Simulation summary

Er3Co2Ga4 in P-6, (21-30) surface
functional: r2SCAN
E<sub>surf</sub>: 1.48 J/m2

NaRhCd<sub>3</sub> in Cmmm
functional: r2SCAN
atomic volume: 23.2 Å^3/atom

PbZrO4 in P2/c, (010) surface
functional: r2SCAN
ionization potential: 7.24 eV

TiV<sub>2</sub>O<sub>4</sub> in Fd-3m
functional: HSE06
max. atomic moment: 2.15 μB
saturation magnetization: 0.00 T
FM stabilisation energy against the most favourable competing order: -156 meV per magnetic atom

ordered CdTe<sub>0.2</sub>Se<sub>0.8</sub> in P3m1
functional: r2SCAN+rVV10
elastic shear modulus: 14 GPa
modulus of elasticity in tension: 37.7 GPa

Sc3Ni3Al in Cmcm, (130) surface, no spin
functional: r2SCAN
E<sub>surf</sub>: 1.55 J/m2

Ba<sub>4</sub>FeTaO<sub>8</sub> in Cmmm
functional: r2SCAN+U
bulk modulus K: 111 GPa

Mg<sub>4</sub>MnTe<sub>4</sub>Se in Cm
functional: HSE06
max. atomic moment: 4.52 μB
saturation magnetization: 0.00 T
FM stabilisation energy against the most favourable competing order: -15 meV per magnetic atom

(10-3) Ti<sub>4</sub>Sn surface in P2<sub>1</sub>/m
functional: r2SCAN
vacuum work function: 4.05 eV

ZrSeS in P2<sub>1</sub>/m
functional: r2SCAN+rVV10
density: 4.58 g cm⁻³
energy above the lowest-energy combination of other phases: 2 meV/atom
cohesive energy: 5.58 eV/atom

PrCoB in P4/nmm
functional: r2SCAN+rVV10
density: 6.78 g cm⁻³
energy above the lowest-energy combination of other phases: 7 meV/atom
Fermi-level density of states: 0.57 per eV per atom

HoCoAl<sub>2</sub> in Cmcm
functional: r2SCAN
bulk modulus K: 97 GPa

Sr<sub>8</sub>Cu<sub>3</sub>In<sub>4</sub>N<sub>5</sub> in Immm
functional: r2SCAN
bulk modulus K: 53 GPa

pyrite-type MgTe2 in Pa-3
functional: r2SCAN
atomic volume: 29.6 Å^3/atom
expt.: volume 28.89 Å³/atom (diffraction)

RbSbO<sub>2</sub> in C2/c
functional: r2SCAN
enthalpy of formation: -1.63 eV/atom

Zn<sub>2</sub>SnS<sub>4</sub> in I-4
functional: r2SCAN
magnetic moment per atom: 0.00 μB/atom